GdB6 (space group Pm-3m) by MACE-MPA-0 (machine-learned potential) -> mean atomic volume 10 Å3/atom; vs experiment: volume 9.93 Å³/atom (diffraction)
Gd2Cu6As2P3 (space group I4/mmm) by PBE+U -> maximum spin magnetic moment on a single atom 6.910 μB
WZrC (space group P3m1) by DFT-r2SCAN -> elastic modulus C13 132.5 GPa, elastic modulus C33 449.8 GPa, elastic modulus C44 94.97 GPa, Poisson's ratio (Hill) 0.304, longitudinal sound velocity v_l (polycrystalline) 5.796 km/s, isotropic aggregate V_S 3.075 km/s
InB6P2Sb5 (space group R3m) by DFT (LDA) -> mean density of states in a window of roughly ±0.4 eV centred on E_F 0.160 states/eV per atom
CuBeP (space group P4/nmm) by DFT-PBEsol -> mean density of states in a window of roughly ±0.2 eV centred on E_F 0.168 states/eV per atom
LuBiO3 (space group P3m1) by DFT-PBE -> low-frequency dielectric constant 50
CSi13 (space group R3) by DFT-PBEsol (remark: without LO-TO splitting) -> maximum zone-center phonon frequency (no LO-TO splitting) 684 1/cm
beta-quartz SiO2 by DFT (LDA) -> mean atomic volume 13 Å3/atom; vs experiment: volume 13.23 Å³/atom (diffraction)
InAs, -1% uniaxial deformation along [111] by DFT-r2SCAN (remark: without LO-TO splitting) -> maximum zone-center phonon frequency (no LO-TO splitting) 213 1/cm; vs experiment: unstrained InAs (zincblende, F-43m): highest zone-centre phonon 217.4 cm⁻¹ (300 K, polarized micro-Raman)
ZnSiSb2 (space group R3m) by PBE+D3(BJ) -> mean atomic volume 27 Å3/atom
AlGaInN3 (space group P3m1) by mBJ (remark: doubtful) -> m_h* (harmonic average over directions) 0.649 mₑ
Al2PAs (space group R3m), -2.4% biaxial strain in the (0001) plane by HSE06@PBE -> computed energy band gap 1.8 eV
Ti4N4SO (space group Cm) by DFT-PBEsol (remark: doubtful) -> m_h* (harmonic average over directions) 3.285 mₑ
Ti3NbO8 (space group P2/m), biaxially strained by -1% in the (010) plane by GFN1-xTB (tight binding) -> mean atomic volume 9 Å3/atom
ordered Sn0.25Si0.75 (space group Cmcm), at the lattice parameters of GeSi3 by PET-OMat-S (machine-learned potential) -> G_Hill 40.52 GPa, Young's modulus E in the Hill approximation 108.6 GPa, Poisson's ratio (Hill) 0.341, longitudinal sound velocity v_l (polycrystalline) 6.483 km/s, isotropic aggregate V_S 3.188 km/s, Debye temperature from elastic constants 385.4 K
VNbTa2O10 (space group Pmm2) by DFT-PBEsol -> mean atomic volume 12 Å3/atom
Ni3NbLi4O8 (space group R-3m) by PBE+U -> total magnetic moment per atom 0.3 μB/atom
Ga2Y5N7 (space group R3m) by DFT (LDA) (remark: doubtful: it includes the strain energy of another functional's geometry) -> formation energy per atom -1.4 eV per atom
ZnGeN2 (space group P-6m2) by PBE+D3(BJ) -> formation energy per atom 0.7 eV per atom
Ni3IrSi4 (space group Pm), biaxially strained by -2% in the (100) plane by DFT-PBE -> longest Ir–X distance (X = first-shell neighbor) 2.787 Å, (100) out-of-plane strain 2.061 %
InNiAuMn (space group P4/nmm) by PET-OMat-S (machine-learned potential) -> mean atomic volume 16 Å3/atom
ordered Cd0.8Hg0.2Se (space group R3m) by r²SCAN+D4 (remark: doubtful: it includes the strain energy of another functional's geometry) -> formation energy per atom -0.6 eV per atom
rutile TiO2 by DFT-PBE -> mean atomic volume 11 Å3/atom; vs experiment: volume 10.41 Å³/atom (diffraction)
PtK2C2 (space group P-3m1), biaxially strained by +3% in the (11-20) plane by PET-OMat-S (machine-learned potential) (remark: without LO-TO splitting) -> maximum zone-center phonon frequency (no LO-TO splitting) 1729 1/cm; vs experiment: unstrained PtK2C2 (P-3m1): highest zone-centre phonon 1840 cm⁻¹ (powder, Raman)